Simulation summary

ZrSiCSn (P3m1) by DFT (PBE) (remark: doubtful) -> Fermi-surface average of vF 2.633 10⁵ m/s
ErHoCoAl5 intermetallic (R3m) by DFT (PBE) -> ΔEf -0.34 eV/atom
tetragonal titanium(II) hydride, +0.8% (001) biaxial strain by DFT-LDA -> density of states within about 0.2 eV of the Fermi energy 0.358 states/eV per atom, Fermi-surface average of vF 2.635 10⁵ m/s
PbAlGeH (P3m1), +1.5% uniaxial strain along [0001] by DFT-LDA -> calculated energy band gap 0.00 eV
CsNbWO6 (Imma), +4.5% biaxial strain in the (100) plane by PET-OMat-S (machine-learned potential) -> V/N 17.6 Å3/atom
molybdenum iridium germanide MoIrGe (P4/nmm) by DFT (PBE) (remark: doubtful: it includes the strain energy of another functional's geometry) -> ΔEf -0.03 eV/atom
pyrite-type silicon(IV) oxide, 8 GPa by PET-OMat-S (machine-learned potential) -> V/N 7.4 Å3/atom; vs lab value: SiO2 (P3221) at ambient pressure: volume 12.55 Å³/atom (diffraction)
HfTiTe4 (P-4m2) by HSE03 -> calculated energy band gap 0.00 eV
Mo2Ru2CAs3 (P3m1) by r2SCAN meta-GGA -> V/N 14.2 Å3/atom
HfPtSiP (P4/nmm) by PET-OMAD-S (machine-learned potential) -> ΔEf -0.70 eV/atom
gallium aluminum phosphide Ga2AlP3 (C222), +3% (010) biaxial strain by DFT (PBE) -> unit-cell edge length a 5.673 Å, lattice constant b 16.07 Å, c-axis length 5.666 Å, D_calc 3.334 g/cm^3, ⟨dNN⟩ 2.408 Å, shortest Al–neighbor distance in the first coordination shell 2.405 Å
InTeI (P21/c) by PBE+D3(BJ) -> conduction-band effective mass 1.07 m_0
In2GaPAs2 (Cm), (001) in-plane biaxial strain of +2%, no out-of-plane cell relaxation by HSE06+D4 (remark: doubtful: the step to a band edge, which was taken from another method's bands, may not hold here) -> calculated minimum direct band gap 0.682 eV
cadmium tin sulfide CdSn3S4 (P4mm) by DFT-LDA (remark: doubtful) -> density of states within about 0.2 eV of the Fermi energy 0.125 states/eV per atom
potassium scandium titanium oxide KScTi2O6 (Amm2) by r2SCAN meta-GGA -> D_calc 3.866 g/cm^3, ⟨dNN⟩ 1.969 Å, unit-cell edge length a 7.657 Å, lattice constant b 5.440 Å, c-axis length 5.687 Å, average nearest-neighbor distance at the 6-coordinate Ti site 1.973 Å
NbMoSe2Te2 (P-6m2), 3 GPa by PBE+D3(BJ) -> calculated energy band gap 0.00 eV